Calculated properties

crystal, space group, system, measured, functional, remark, valence band maximum below the vacuum level [eV]
AlAs, -, "(110) slab, thickness t ≈ 8 Å", -, PBEsol, -, 5.40
LuF3, "P-3m1, #164", "(10-10) face, 10.1 Å thick film", -, HSE06@PBE, -, 11.06
GeBiSbTe4, "R3m, #160", "2D sheet, thickness 1 layer", -, optB88-vdW, doubtful, 4.88
Mg3NiC4, "Immm, #71", "(010) face, 4.3 Å thick film", -, PBEsol, -, 4.00
SnSiC2, "R3m, #160", "(11-20) face, 5.0 Å thick film", -, LDA, -, 5.03
monoclinic Cu2GeS3, -, "(010) face, 5.7 Å thick film", -, B3LYP, -, 5.97
In2GaAl2P5, "R3m, #160", "(11-20) face, 6.0 Å thick film", -, PBEsol, -, 5.49
orthorhombic SnSe, "Pnma, #62", "2D sheet, 2L", "SnSe (orthorhombic (GeS-type, Pnma)): ionisation energy = 4.92 eV ((100) face, XPS secondary cut-off)", r2SCAN, -, 4.52
Mg3Zn2O5, "Immm, #71", "(001) face, 7.5 Å thick film", -, PBE0@PBE, -, 5.90
high-temperature clinoenstatite (MgSiO3), "C2/c, #15", "(001) face, 9.8 Å thick film", -, PBE+D3, -, 6.30
CuInTe2, I-42d, "(110) surface, 6.5 Å film", -, PBEsol, -, 4.64
massicot (PbO), -, "2D sheet, 2L", -, PBE+rVV10L, -, 4.75
w-InN, -, "(10-10) face, 9.2 Å thick film", -, r2SCAN, -, 5.21
WSe2, -, sheet, -, r2SCAN, -, 5.34
Mg2SSe, "R3m, #160", "(11-20) face, 6.2 Å thick film", -, r2SCAN, -, 6.19
wurtzite MgTe, "P6_3mc, #186", "(11-20) face, 16.0 Å thick film", -, HSE06@PBE, -, 6.33
HgTe, F-43m, "(110) surface, 11.5 Å film", HgTe (F-43m): ionisation energy = 5.5 eV (photoelectric threshold), PBE, -, 4.79
Ge2STe, "R3m, #160", "(11-20) face, 6.0 Å thick film", -, HSE06@PBE, -, 5.01
InGaAs2, "P3m1, #156", "(11-20) face, 6.3 Å thick film", -, r2SCAN, -, 5.47
GeS, -, sheet, -, PBEsol, -, 4.54
GaAl2PAs2, "Imm2, #44", "(010) face, 18.0 Å thick film", -, revPBE+D3(BJ), -, 5.18
Al3P2As, "Imm2, #44", "(010) face, 11.7 Å thick film", -, TPSS, -, 5.56
rock salt CaO, "Fm-3m, #225", "(001) face, 9.7 Å thick film", -, PBE, -, 4.04
HAlO2, Pa-3, "(001) surface, 11.9 Å film", -, r2SCAN, -, 7.31
stishovite (SiO2), "P4_2/mnm, #136", "(110) face, 14.8 Å thick film", SiO2 (amorphous): ionisation energy = 9.4 eV, HSE06@PBE, -, 9.26
TiSnS4, "Imma, #74", "(110) face, 5.1 Å thick film", -, PBE, -, 6.05
In4Se3S, "C2/m, #12", "2D sheet, 2L", -, revPBE+D3, -, 5.42
hexagonal CdSe, -, "(10-10) face, 3.7 Å thick film", "CdSe (wurtzite, P63mc): ionisation energy = 6.62 eV (photothreshold)", PBEsol, -, 5.59
MgZnO2, -, "(001) slab, parent-cubic {100} orientation, with a thickness of about 9 Å", -, PBEsol+D3(BJ), -, 4.67
GeSiN2O, "P2_1, #4", "(001) face, 4.8 Å thick film", -, PBE, -, 6.50
Li3Bi, "P6_3/mmc, #194", "(0001) face, 17.0 Å thick film", Li3Bi (Fm-3m): ionisation energy = 3.6 eV (photoemissive threshold), RPBE, -, 2.93
SiGe, "C2/c, #15", "(001) face, H-capped slab of thickness 4.8 Å", -, LDA, -, 4.87